Within DFT-PBE, Mg1 Pb1 (P4/mmm) is found to have an electronic DOS in a window of about ±0.2 eV centered on the Fermi energy of 0.449 states/eV per atom and a mean magnitude of the group velocity on the Fermi surface of 11.99 10⁵ m/s.
Au1 Ni3 (Imm2) ((010) plane strained biaxially by +1.5%, remaining dimensions unchanged) was studied in MACE-MPA-0 (machine-learned potential), where its strain-induced change in total energy equals 6.831 meV atom⁻¹ and its average in-plane stress (σxx + σyy)/2 (tensile > 0) equals 5.439 GPa.
A sheet of BiSb5Te9 (+0.5% uniaxial strain along a shortest lattice vector) was studied in HSE06@PBE, where its calculated band gap equals 1.04 eV.
Hg2 S1 Se1 Te2 Zn2 (P3m1) was studied in DFT-PBEsol, where its lattice parameter along the a axis equals 4.268 Å, its length of lattice vector c equals 13.95 Å, its D_calc equals 6.778 g/cm^3, its ⟨dNN⟩ equals 2.501 Å, its smallest first-neighbour distance of selenium equals 2.436 Å and its longest Se–X distance (X = first-shell neighbor) equals 2.658 Å.
Ni1 Pt1 Si2 (Pmn2_1) was studied in LDA (VWN), where its electronic DOS in a window of about ±0.2 eV centered on the Fermi energy equals 0.255 states/eV per atom.
Within DFT-PBE, Ge2 Mo1 Nb2 Si4 (Cm) is found to have an E_f of -0.38 eV/atom.
In experiments on NaBiO3 (R-3) at ambient pressure, a = 5.56, c = 16.02 Å (diffraction) and the density is 6.5 g/cm³ (given as relative density). ilmenite sodium metabismuthate (R-3) (at a pressure of 6 GPa) was studied in DFT-PBE, where its lattice parameter along the a axis equals 5.583 Å, its length of lattice vector c equals 15.32 Å, its D_calc equals 6.742 g/cm^3, its ⟨dNN⟩ equals 2.138 Å, its smallest first-neighbour distance of bismuth equals 2.100 Å and its longest Bi–X distance (X = first-shell neighbor) equals 2.166 Å.
Cd1 O6 Sn2 Zn1 (R3) (+3.6% uniaxial deformation along [0001]) was studied in DFT (LDA), where its cell volume per atom equals 12.1 Å3/atom.
BaNCSCl (P21/m) (+1.5% uniaxial strain along [010]) was studied in DFT-PBE, where its longest Ba–X distance (X = first-shell neighbor) equals 3.679 Å and its average transverse strain equals -0.620 %.
ordered As2S1.5Te1.5 (R3m) was studied in MACE-MPA-0+D3(BJ) (machine-learned potential), where its cell volume per atom equals 24.6 Å3/atom.
Within EAM (force field), Ag1 Co1 (P-6m2) ((11-20) plane strained biaxially by -3%, remaining dimensions unchanged) is found to have a strain-induced change in total energy of 26.36 meV atom⁻¹ and an average in-plane stress (σxx + σyy)/2 (tensile > 0) of -10.50 GPa.
Cd3 Se2 Te4 Zn3 (P3m1) was studied in PET-MAD-S 1.6 (machine-learned potential), where its elastic modulus C44 equals 14.33 GPa.